{"compound": "V2PtNiSi2", "space_group": "No. 160", "method": "DFT-PBEsol", "density [g/cm³]": 7.800, "mean distance to the nearest neighbour [Å]": 2.358, "lattice constant a [Å]": 3.958, "lattice constant c [Å]": 19.39, "mean distance from the Pt site to its 8 nearest neighbours [Å]": 2.479}
{"compound": "PbSnSTe", "space_group": "No. 160", "method": "GW (G₀W₀@PBE)", "theoretical smallest direct gap [eV]": 0.496}
{"compound": "perovskite-type rubidium niobate", "space_group": "No. 38", "system": "uniaxially strained by +1.2% along [001]", "method": "DFT-PBEsol", "volume [Å³/atom]": 14, "expt.": "unstrained RbNbO3 (Amm2): volume 13.63 Å³/atom (300 K, diffraction)"}
{"compound": "TiSSe", "system": "2D form, lattice parameters set to HfSSe values", "method": "DFT-HSE06", "theoretical smallest direct gap [eV]": 0.928}
{"compound": "SnSi5", "space_group": "No. 38", "method": "DFT-PBE", "theoretical band gap [eV]": 0.0}
{"compound": "InGaS2", "space_group": "No. 187", "method": "PBE+D3(BJ)", "lowest optical phonon at the zone centre (negative if imaginary) [cm⁻¹]": 22.00}
{"compound": "tantalum(IV) carbide (TaC)", "space_group": "No. 194", "system": "NiAs-type starting geometry", "method": "DFT (LDA)", "energy of formation [eV/atom]": -0.3, "expt.": "TaC (Fm-3m): formation enthalpy -0.7467 eV/atom (compiled thermochemical value)"}
{"compound": "LiAgGa2S4", "space_group": "No. 121", "system": "+1.2% equibiaxial strain in (001)", "method": "DFT-PBEsol", "strain normal to the (001) plane [%]": -1.343}
{"compound": "Sn2GeSi", "space_group": "No. 115", "method": "DFT-PBEsol", "volume [Å³/atom]": 28}
{"compound": "HfZr2TiSi8", "space_group": "No. 8", "method": "r2SCAN+rVV10", "density of states within about 0.4 eV of the Fermi level [states/eV per atom]": 0.236}
{"compound": "Na2Li2TeSe", "space_group": "No. 160", "method": "DFT-PBEsol", "remark": "without LO-TO splitting", "top optical phonon [cm-1]": 275}
{"compound": "Mg5S2Se2Te", "space_group": "I-4m2", "method": "PET-OMAD-S+D3(BJ) (machine-learned potential)", "lowest optical phonon at the zone centre (negative if imaginary) [cm⁻¹]": 38.52}